{"compound": "WMo3Se8 (tungsten molybdenum selenide)", "space_group": "P-6m2", "method": "LDA", "V/N [Å3/atom]": 19.4}
{"compound": "NiPS3", "space_group": "C2/m", "system": "(001) biaxial strain, ε = +2%", "method": "PET-OMat-S+D3(BJ) (machine-learned potential)", "V/N [Å3/atom]": 18.4}
{"compound": "Ta3Te4 (tantalum telluride)", "space_group": "P6_3/m", "method": "r2SCAN", "V/N [Å3/atom]": 26.2}
{"compound": "Ti6NbN7", "space_group": "R-3m", "system": "-0.75% uniaxial strain along [0001]", "method": "PBE", "V/N [Å3/atom]": 9.7}
{"compound": "Sn2Ge2SeTe3", "space_group": "Pm", "method": "rev-vdW-DF2", "V/N [Å3/atom]": 28.8}
{"compound": "TaAu3S2Te2", "space_group": "Cmm2", "system": "(010) biaxial strain, ε = -0.8%", "method": "SCAN", "V/N [Å3/atom]": 26.8}
{"compound": "SrNi2P3 (strontium nickel phosphide)", "space_group": "P2_1/c", "method": "PBE", "V/N [Å3/atom]": 19.0}
{"compound": "Ba2TiZrO6 (barium titanium zirconium oxide)", "space_group": "P4/mmm", "system": "under an applied pressure of 6 GPa", "method": "PBEsol", "V/N [Å3/atom]": 13.2}
{"compound": "SnPbSTe", "space_group": "Pmm2", "system": "(001) biaxial strain, ε = +1%", "method": "LDA", "V/N [Å3/atom]": 29.5}
{"compound": "SiGe", "space_group": "Cm", "system": "+1.5% uniaxial strain along [100]", "method": "PBEsol", "V/N [Å3/atom]": 23.3}
{"compound": "TiAs", "space_group": "P63/mmc", "method": "PBEsol", "V/N [Å3/atom]": 17.0}
{"compound": "fcc Cu", "method": "PBEsol", "V/N [Å3/atom]": 11.3, "measured": "volume = 11.58 Å³/atom (diffraction)"}
{"compound": "SnGeO4", "space_group": "Cmmm", "system": "uniaxial [001] strain of +3%", "method": "PET-MAD-S 1.6 (machine-learned potential)", "V/N [Å3/atom]": 10.8}
{"compound": "W3MoSe8", "space_group": "Imm2", "system": "-1.5% biaxial strain in the (010) plane", "method": "PET-OMat-S+D3(BJ) (machine-learned potential)", "V/N [Å3/atom]": 19.5}
{"compound": "GeSiO4", "space_group": "I41md", "method": "PBEsol", "V/N [Å3/atom]": 8.6}
{"compound": "HfTiO4 (hafnium titanium oxide)", "space_group": "P2_1/m", "method": "MACE-MPA-0 (machine-learned potential)", "V/N [Å3/atom]": 11.1}